Mn2PtAl3 in No. 47, +−+− spin arrangement by DFT (LDA) => total magnetic moment per atom 0.00 Bohr magnetons per atom
HfPdCoGa in No. 216 by DFT-PBEsol => total magnetic moment per atom 0.08 Bohr magnetons per atom
Li6TiFe5O12 in No. 5 by PBE+U => total magnetic moment per atom 0.25 Bohr magnetons per atom
HfTa2VO8 in No. 21 by DFT-HSE06 => total magnetic moment per atom 0.25 Bohr magnetons per atom
Fe2Rh4InGa in P4/mmm by MGGAC => total magnetic moment per atom 1.12 Bohr magnetons per atom
Zn2MnPN4 in No. 38 by r²SCAN-L => total magnetic moment per atom 0.00 Bohr magnetons per atom
D022 VPt3 in I4/mmm, -0.75% biaxial strain in the (100) plane by DFT-r2SCAN => total magnetic moment per atom 0.26 Bohr magnetons per atom; vs measured: unstrained VPt3 (I4/mmm): saturation moment per atom = 0.025 μB (4.2 K, high-field magnetization to 150 kOe)
BiFeO3 (BFO) in No. 160 by DFT-HSE06 => total magnetic moment per atom 1.00 Bohr magnetons per atom; vs measured: BiFeO3 (perovskite): saturation moment per atom = 0.01 μB (in a saturating field, 5 K, weak ferromagnetism of canted antiferromagnet, epitaxial film, SQUID magnetometry)
FeCuSbAsS6 in R3 by PBEsol+SOC => total magnetic moment per atom 0.04 Bohr magnetons per atom
HfV2SnS8 in No. 10, in the TiV2SnS8 lattice by rVV10 => total magnetic moment per atom 0.15 Bohr magnetons per atom
VSnS3Se in No. 46, biaxially strained by +1% in the (001) plane by DFT-HSE06 (remark: doubtful: the cells may be in different spin or electronic states, so their differences needn't come from the stated change) => total magnetic moment per atom 0.20 Bohr magnetons per atom
MgMnSe2 in No. 115, biaxially strained by +1% in the (001) plane by AM05 => total magnetic moment per atom 1.25 Bohr magnetons per atom